First-principles data

Na2SnTeO6 in R3, uniaxial [0001] strain of +2%
functional: DD-RSH-CAM
computed energy gap: 6.61 eV

Ca2Rh3As in R-3m
functional: r²SCAN+rVV10
computed energy gap: 0.00 eV

GdSnO in P4/nmm
functional: HSE06 hybrid DFT
computed energy gap: 0.00 eV

Ruddlesden-Popper Ba2ZrO4 in I4/mmm, +1% uniaxial strain along [100]
functional: HSE06 hybrid DFT
computed energy gap: 4.54 eV

Nb4Ni4SiGe3 in I4mm, uniaxial [110] strain of +0.75%
functional: r²SCAN+SOC
computed energy gap: 0.00 eV

Pd2P in Fm-3m
functional: HSE06 hybrid DFT
computed energy gap: 0.00 eV

ZrSSe in P21/m, -0.75% biaxial strain parallel to (100)
functional: DD-r²SCANH
computed energy gap: 1.35 eV
expt.: unstrained ZrSSe (alloy, P-3m1): band gap = 1.32 eV (optical absorption)

CdZn5S4Se2 in P3m1, at 0.5 gigapascals
functional: r2SCAN meta-GGA
computed energy gap: 1.94 eV

W2Nb2Ge3Si5 in P4mm
functional: HSE06 hybrid DFT
computed energy gap: 0.00 eV

Ga6N2P2SbAs in P1
functional: HSE06 hybrid DFT
computed energy gap: 0.00 eV

KAlS2 in I-42d, using the KAlSe2 cell parameters
functional: DSH
computed energy gap: 5.23 eV

half-Heusler ScAuSn in F-43m, -3% uniaxial deformation along [001], cell otherwise fixed
functional: HSE06 hybrid DFT
computed energy gap: 0.21 eV

TiRu3B in Pm-3m
functional: HSE06 hybrid DFT
computed energy gap: 0.00 eV

silicon(IV) fluoride in I-43m, at 4 gigapascals
functional: HSE06+D3
computed energy gap: 10.37 eV

hafnium zirconate in Pc, -1% biaxial strain parallel to (001)
functional: HSE06 hybrid DFT
computed energy gap: 5.66 eV

scheelite-type ScVO4 in I41/a, -1.5% biaxial strain in the (001) plane
functional: WC
computed energy gap: 2.35 eV
expt.: unstrained ScVO4 (I41/amd): optical gap = 3.49 eV (77 K, lowest band of the luminescence excitation spectrum)

InGaAl4N3P3 in Cm, uniaxial [100] strain of -3%
functional: r2SCAN meta-GGA
computed energy gap: 0.85 eV

NaYRuH6 in F-43m, -2.4% biaxial strain parallel to (111), zero out-of-plane strain
functional: HSE06 hybrid DFT
computed energy gap: 4.02 eV

magnesium gallium oxide in Cmcm, using the MgAl2O4 cell parameters
functional: DFT-LDA
computed energy gap: 3.86 eV

BaLiMg2 in P4/mmm
functional: r2SCAN meta-GGA
computed energy gap: 0.00 eV

Ti5In in P-62m, +1% biaxial strain parallel to (0001)
functional: DFT (PBEsol)
computed energy gap: 0.00 eV

Pb3MgS3Se in R3m
functional: DFT (PBEsol)
computed energy gap: 0.16 eV

BaSrGe2O6 in Fm-3m
functional: DFT (PBEsol)
computed energy gap: 0.00 eV

Cu2HgGeTe2SSe in Cm, +2.4% uniaxial deformation along [001], cell otherwise fixed
functional: HSE06 hybrid DFT
remark: doubtful
computed energy gap: 0.52 eV